Simulation summary

a Pourbaix diagram (r2SCAN, with tabulated energies of ions and oxides) predicts that Gd$_{4}$La$_{2}$O$_{9}$ (C2/m) (pH: 7) has a Pourbaix decomposition energy at pH 7 and 1.76 V of 0.35 eV/atom, an atomic fraction lost to dissolution or gas evolution at pH 7 and 1.76 V (excluding O and H) of 100 % and a V(O-containing solid products)/V(parent) at pH 7, E = 1.76 V of 0.0.